Compound; Space group; Case; Method; Result; observed
Tm2Ba3O6; No. 139; -; r²SCAN; formation energy -3.32 eV/atom; -
Na12Co4SiO28C4P3; No. 1; -; r²SCAN+U; compression modulus 69 GPa; -
NiCo7; No. 225; -; r²SCAN; "volumetric mass density 9.09 g/cm3; energy above the convex hull of competing phases 17 meV per atom; cohesion energy 4.71 eV/atom; total DOS at the Fermi energy 0.77 per eV per atom"; -
Pb3Th; No. 221; (111) surface; RPBE; "RPBE adsorption energy of H 0.20 eV; ΔE_ads(OH) at the RPBE level -1.58 eV; ΔE(*H) − ΔE(*OH) (GGA-RPBE) 1.78 eV"; -
AgLaF4; No. 123; (001) surface; r²SCAN; γ_surf 0.47 J/m^2; -
Ir3MnCa2; No. 166; neutral Mn vacancy (V_{Mn}), Mn-rich; r²SCAN; E_form 1.61 eV; -
inverse Heusler Fe2CoSi; F-43m; -; GGA-PBEsol; "maximum atomic magnetic moment μ_max 2.59 μ_B; μ_0M_s 1.34 T; magnitude of the spin polarization at the Fermi level 62 %; energy of the lowest non-ferromagnetic order relative to the ferromagnetic state 120 meV per magnetic atom"; saturation moment per atom = 1.3 μB (polycrystal, 1.8 K, SQUID magnetometry)
In2Li2SiSe6; No. 9; -; r²SCAN+rVV10; compression modulus 28 GPa; -